formula, symmetry, case, functional, remark, result, lab value
rhombohedral InBi, R3̄m, -, PET-OMat-S (machine-learned potential), -, formation energy 0.06 eV per atom, -
SnZnO2, P4mm, -, PBE+D3(BJ), doubtful, hole mass (harmonic mean over directions) 1.079 m_e, -
orthorhombic LaScO₃, -, "+2.4% biaxial strain in the (001) plane, other dimensions held", DFT-LDA, -, calculated band gap 3.95 eV, unstrained LaScO3 (Pnma): band gap 6.0 eV (onset of optical conductivity)
Bi3Te2Se, P3m1, -1.6% biaxial strain in the (0001) plane, PET-MAD-S 1.6+D3(BJ) (machine-learned potential), -, volume 32.9 Å³ per atom, -
rhombohedral GeSi₂N₄, R3m, -1.5% uniaxial strain along [0001], GGA-PBE, -, lowest optical phonon at the zone centre (negative if imaginary) 214.8 cm⁻¹; mean electronic relative permittivity 5.774, -
rhombohedral InAg₂BiSb₂, R3m, -, revPBE, doubtful, density of states within about 0.2 eV of the Fermi level 0.281 states/eV per atom, -
GeWO5, Amm2, -, GGA-PBEsol, -, density 6.436 g/cm³; mean distance to the nearest neighbour 1.857 Å; lattice constant a 3.701 Å; lattice constant b 3.733 Å; lattice constant c 12.57 Å; mean distance from the Ge site to its 5 nearest neighbours 1.893 Å, -
tetragonal WCo₄Ni₃, P4̄m2, -, GGA-PBEsol, -, net magnetic moment 0.68 μB per atom, -
monoclinic ordered In₀.₅Sc₀.₂₅Al₀.₂₅N, Pm, -, PET-OMat-S (machine-learned potential), -, lowest optical phonon at the zone centre (negative if imaginary) 97.05 cm⁻¹, -
orthorhombic SnAl₃, Cmmm, -, PET-OMat-S (machine-learned potential), -, shear modulus (Hill average) 22.80 GPa; Young's modulus (Hill average) 60.60 GPa; Poisson's ratio (Hill average) 0.329; longitudinal speed of sound in a polycrystal 4.623 km/s; transverse speed of sound in a polycrystal 2.335 km/s; elastic Debye temperature 288.0 K, -
tetragonal ZrCoAs, P4₂/mmc, -, GGA-PBE, -, calculated band gap 0.00 eV, -
PdNi3GeSi3, Pm, -, PET-OMat-S (machine-learned potential), -, volume 13.3 Å³ per atom, -
orthorhombic KLaZr₂O₆, Pmm2, at 6 GPa, GGA-PBEsol, -, lattice constant a 4.034 Å; lattice constant b 8.209 Å; lattice constant c 4.051 Å; density 5.650 g/cm³; mean distance to the nearest neighbour 2.163 Å; shortest distance from K to its first shell of neighbours 2.824 Å, -
rhombohedral Li₈PbO₆, R3̄, -, DFT-LDA, -, volume 9.1 Å³ per atom, volume 9.24 Å³/atom (diffraction)
monoclinic ScTaBi₂Cl₂, P2/m, -, PET-MAD-S 1.6 (machine-learned potential), doubtful: it includes the strain energy of another functional's geometry, formation energy -0.66 eV per atom, -
Ga3Al3Sb3Bi2As, Cm, at 3 GPa, GGA-PBEsol, doubtful: the gap is so narrow that the bands may be inverted, mean electron effective mass 0.02 electron masses, -